crystal	symmetry	case	functional	remark	calculated band gap [eV]	experiment
LiF (lithium fluoride)	-	-	r²SCAN	-	10.24	band gap = 14.0 eV
Ba2SmInTe5 (barium samarium indium telluride)	Cmc2_1	on the r2SCAN+rVV10 structure	mBJ	4f levels left out	1.18	-
delta-CsPbI3	Pnma	-	HSE	-	3.25	-
Ag2Mo2O7	P-1	-	HSE06+D3	-	3.28	band gap = 2.63 eV (diffuse reflectance)
RbBO2	R-3c	-	PBE0	-	6.34	-
KCu3S2 (potassium copper sulfide)	C2/m	on the r2SCAN structure	HSE	-	1.53	band gap = 1.46 eV (powder, UV-vis absorption)
LiGaS2 (lithium gallium sulfide)	Pna2_1	on the r2SCAN structure	PBE0	-	4.94	band gap = 4.15 eV
spinel ZnFe2O4	Fd-3m	on the r2SCAN+U structure	GLLB-SC	-	4.49	band gap = 1.96 eV